Computed values

Within HSEsol, delafossite copper aluminum dioxide [R-3m, rhombohedral] is found to have a total magnetic moment per atom of 0.00 μB per atom. Within r2SCAN meta-GGA, C14 CeOs2 [P63/mmc] is found to have a mass per unit volume of 15.81 g/cm3, a cohesive energy per atom of 6.98 eV per atom and a total DOS at the Fermi energy of 1.034 per eV per atom. Within r²SCAN+rVV10, La9C56 [C2/m, monoclinic] is found to have a heat of formation of -0.15 eV per atom. Within the study of a defect in DD-RSH-CAM (with r²SCAN's lattice and size correction), the point defect V_O in Li2Mg27Zn8Hf2O40 [P1, triclinic] is found to have a min(E_T − E_V, E_C − E_T) for the deepest defect level in DD-RSH-CAM of 1.04 eV. Within r²SCAN+rVV10, (HCl)(PF5)7 [Amm2, orthorhombic] is found to have an average volume per atom of 13.5 A^3/atom. Within r2SCAN meta-GGA, HfNiPd [P4/nmm, tetragonal] is found to have a K_0 of 168 GPa. Within r2SCAN meta-GGA, Cr4B3N [Cmcm, orthorhombic] is found to have an average volume per atom of 8.4 A^3/atom. Within HSE06+D3, Zn4OTe2S [I-4, tetragonal] is found to have a calculated minimum direct energy gap of 1.77 eV, a calculated electronic band gap E_g with SOC included of 1.67 eV, a mass per unit volume of 5.74 g/cm3 and an E_hull (compound itself excluded from the hull) of 108 meV per atom. zinc orthosilicate-III was studied in r2SCAN meta-GGA, where its shear modulus G equals 38 GPa and its elastic modulus (E) equals 99 GPa. The (120) surface of Cs2Ga(NH2)F4 [P21] was studied in r2SCAN meta-GGA, where its surface energy σ equals 0.19 J m⁻². Within HSE06 hybrid DFT, chalcopyrite cadmium tin diphosphide is found to have a calculated E_g of 1.20 eV. Experiment gives CdSnP2 (I-42d) a band gap of 1.17 eV. Within r2SCAN meta-GGA, Sr2Rh4B [I4/mmm, tetragonal] is found to have a total magnetic moment per atom of 0.21 μB per atom.